First-principles data

[GGA-PBEsol] La4Ti3O12 (space group R-3), at 12 GPa: calculated band-gap energy = 3.0 eV [observed: La4Ti3O12 (R-3) at ambient pressure: band gap = 3.95 eV (powder, diffuse reflectance onset)]
[GGA-PBEsol] CoCuCsS2 (space group I-4m2, #119), +4.5% uniaxial strain along [001]: lattice parameter along the a axis = 3.797 Å, unit cell dimension c = 14.44 Å, theoretical density = 5.099 g/cc, avg. NN distance rNN = 2.550 Å, shortest Co nearest-neighbour distance = 2.303 Å, maximum distance from Co to its first-shell neighbors = 2.303 Å
[DFT-LDA] TiFeSi2 (space group Fm-3m), on the lattice of MnFeSi2: spin polarisation near the Fermi level = 41.90 %
[WC] MoTiAs2 (space group Pmc21, #26), -2% uniaxial strain along [001]: N(E) within ~0.2 eV of EF = 0.440 states/eV per atom
[GGA-PBEsol] spinel Cr2CuTe4, spins tetrahedral: avg. NN distance rNN = 2.560 Å
[r²SCAN] ScRh2Ga (space group Cmcm): N(E) within ~0.2 eV of EF = 0.528 states/eV per atom
[rev-vdW-DF2] TaHfTeSSe2 (space group C2/m, #12), +1.6% biaxial strain in the (010) plane, other dimensions held: N(E) within ~0.4 eV of EF = 0.412 states/eV per atom, E(ε) − E(0) = 2.970 meV atom⁻¹, direction-averaged in-plane stress σip (positive for tension) = 1.244 GPa
[r²SCAN] γ-Ni2SiO4, at 10 GPa: magnetic moment per atom = 0.6 Bohr magnetons per atom
[GAM] SnCdTe2 (space group P4/mmm, #123), on the lattice of PbSnTe2: Debye temperature (elastic) = 150.2 K
[r2SCAN+SOC] Sn6AuCu3 (space group R-3m, #166), -3% uniaxial strain along [0001]: calculated band-gap energy = 0.0 eV
[HSEsol] chalcopyrite SnZnAs2, -0.75% biaxial strain in the (001) plane: calculated band-gap energy = 0.6 eV [observed: unstrained SnZnAs2 (I-42d): band gap = 0.7 eV (polycrystal, thermal gap from Arrhenius slope of high-temperature conductivity)]
[GGA-PBEsol] δ-SnAu (space group P63/mmc, #194), +2% biaxial strain in the (0001) plane: N(E) within ~0.2 eV of EF = 0.336 states/eV per atom, avg. Fermi velocity vF = 11.38 10⁵ m/s, E(ε) − E(0) = 8.247 meV atom⁻¹, direction-averaged in-plane stress σip (positive for tension) = 3.000 GPa
[HSE] InAl5P2As4 (space group P3m1, #156): calculated band-gap energy = 1.5 eV
[PET-OMat-S (machine-learned potential)] MoTlOF2 (space group P4/mmm), Pmmm order: total energy with respect to the P4/mmm-ordered phase = 0.183 meV atom⁻¹
[GW (G0W0@PBEsol)] C7H4BrNS (space group P21, #4), at 3 GPa: calculated minimum direct band gap = 3.858 eV
[HSE] Sn2FeLiO6 (space group R3, #146), spins up-up-down: magnetic moment per atom = 0.2 Bohr magnetons per atom
[HSE] Sr2HfTiSe6 (space group P4mm), at 1.5 GPa: N(E) within ~0.2 eV of EF = 0.057 states/eV per atom
[PET-OMat-S (machine-learned potential)] TiGa12 (space group Im-3): formation enthalpy = -0.1 eV per atom
[PBEsol+SOC] USSe (space group Pnma, #62): calculated band-gap energy = 0.0 eV
[r²SCAN] GaAg2ZnLa4 (space group R3m, #160), R3m order with 75% unlike pairs: volume per atom = 27 A^3/atom
[GAM] AlCoRu6 (space group Pm-3, #200) (remark: doubtful): magnetic moment per atom = 0.7 Bohr magnetons per atom
[vdW-DF-cx] CoFe3Si4 (space group R3, #146): magnetic moment per atom = 0.2 Bohr magnetons per atom
[r2SCANh] VAgO3 (space group R-3, #148): E_onset (α = 10 μm⁻¹) = 2.773 eV, R at 589 nm = 25.07 %, refractive index at a wavelength of 589 nm = 3.006, imaginary part of the refractive index at 589 nm = 0.000, refractive index at a wavelength of 193 nm = 1.710, imaginary part of the refractive index at 193 nm = 1.383
[HSE] IrZrSi (space group P21/m, #11) (remark: doubtful: it includes the strain energy of another functional's geometry): formation enthalpy = -1.2 eV per atom
[PET-OMat-S (machine-learned potential)] RuNiCo8Ir2 (space group C2, #5) (remark: without LO-TO splitting): maximum zone-center phonon frequency (no LO-TO splitting) = 256 1/cm
[r²SCAN] MgHCl (space group P63/mmc, #194): volume per atom = 20 A^3/atom
[GGA-PBEsol] chalcopyrite SnZnP2 (space group I-42d, #122), -2% biaxial strain in the (001) plane: volume per atom = 22 A^3/atom
[r²SCAN] Rh2MnSO8 (space group P2/m, #10): volume per atom = 9 A^3/atom
[r²SCAN] Ti2Zr2HfO10 (space group R3m, #160), at 15 GPa: volume per atom = 10 A^3/atom
[r²SCAN] Fe2Co3 (space group R-3m): volume per atom = 11 A^3/atom
[MACE-MPA-0 (machine-learned potential)] BeZnTe2 (space group Pm), Pm order with 50% unlike pairs: formation enthalpy = -0.4 eV per atom
[MACE-MPA-0+D3(BJ) (machine-learned potential)] H4Hg2As2BrCl (space group Pmm2, #25): formation enthalpy = -0.2 eV per atom